First-principles data

Compound; Symmetry; System; Functional; Result; experiment
CaH(NH2); P21/c; -; r2SCAN; total magnetic moment per atom 0.0 μB per atom; -
MgRh₃; Pm-3m, no. 221; -; r2SCAN; total magnetic moment per atom 0.0 μB per atom; -
Lu₃Pd₂Al₄; P-62m, no. 189; -; r2SCAN; "volumetric mass density 8.08 g cm⁻³; cohesion energy 4.68 eV/atom; DOS at EF 0.385 per eV per atom"; -
Hg₂AuTe₂I; C2, no. 5; -; r2SCAN+rVV10; total magnetic moment per atom 0.0 μB per atom; -
MnO (manganese monoxide); R-3m, no. 166; -; PBE; total magnetic moment per atom 0.0 μB per atom; -
VReO₆; P1, no. 1; -; r2SCAN+rVV10; computed min. direct gap 1.34 eV; -
Cs₂Hg₃Te₄; P4₂/mcm, no. 132; -; r2SCAN; "volumetric mass density 6.51 g cm⁻³; E_compound − E_competing phases 43 meV atom⁻¹; cohesion energy 1.91 eV/atom"; -
K3Ba3VAs4; P63mc; double counting: following, kelvin: 600; PBEsol+DMFT at 600 K; magnetic-ion contribution to the states at the poorer edge of that gap 0.0 %; -
LiBeSb; P63mc; -; HSE06; average volume per atom 17 Å³ per atom; volume 16.78 Å³/atom (diffraction)
Li₂FeTeO₆; P1, no. 1; -; r2SCAN+U; average volume per atom 10 Å³ per atom; -
Zr2Tc3Si; P63/mmc; -; r2SCAN; average volume per atom 17 Å³ per atom; -
Cs₂LiAsS₄; Fddd, no. 70; -; r2SCAN+rVV10; average volume per atom 30 Å³ per atom; -
AgBa₂InO₄; P4/mmm, no. 123; -; HSE06; computed min. direct gap 3.20 eV; -
Li2In2SnSi; I-42d; -; r2SCAN; "volumetric mass density 4.78 g cm⁻³; E_compound − E_competing phases 24 meV atom⁻¹; cohesion energy 2.89 eV/atom"; -
SrGe₂ (strontium digermanide); Cmmm, no. 65; -; r2SCAN; "volumetric mass density 5.01 g cm⁻³; E_compound − E_competing phases 79 meV atom⁻¹; cohesion energy 3.68 eV/atom; DOS at EF 0.35 per eV per atom"; -
Ba₂CuNbO₆; I4/mmm, no. 139; -; r2SCAN; formation energy per atom -2.5 eV/atom; -
Ti₃RhB₄; Pmmm, no. 47; -; PBE; average volume per atom 10 Å³ per atom; -
TbFeH₃; Pm-3m, no. 221; -; PBE; "volumetric mass density 8.09 g cm⁻³; E_compound − E_competing phases 86 meV atom⁻¹; DOS at EF 0.05 per eV per atom"; -
LuMnAl; P4/nmm, no. 129; -; r2SCAN; "volumetric mass density 7.01 g cm⁻³; cohesion energy 4.00 eV/atom; DOS at EF 0.448 per eV per atom"; -
Mg2VMoO6; R3; -; r2SCAN; average volume per atom 10 Å³ per atom; -
Mn₂FeSe₃; P6₃/mcm, no. 193; -; r2SCAN+rVV10; "volumetric mass density 5.88 g cm⁻³; E_compound − E_competing phases 69 meV atom⁻¹; cohesion energy 4.00 eV/atom"; -
Ag₂CoCrO₄; P-3m1, no. 164; -; r2SCAN+U; "volumetric mass density 7.11 g cm⁻³; E_compound − E_competing phases 9 meV atom⁻¹"; -
Ba2MnReO6; R-3m; -; r2SCAN; "volumetric mass density 7.33 g cm⁻³; E_compound − E_competing phases 32 meV atom⁻¹; cohesion energy 5.67 eV/atom; DOS at EF 0.28 per eV per atom"; -
Y₃FeO₆; Amm2, no. 38; -; r2SCAN; "volumetric mass density 5.37 g cm⁻³; E_compound − E_competing phases 26 meV atom⁻¹; cohesion energy 6.72 eV/atom"; -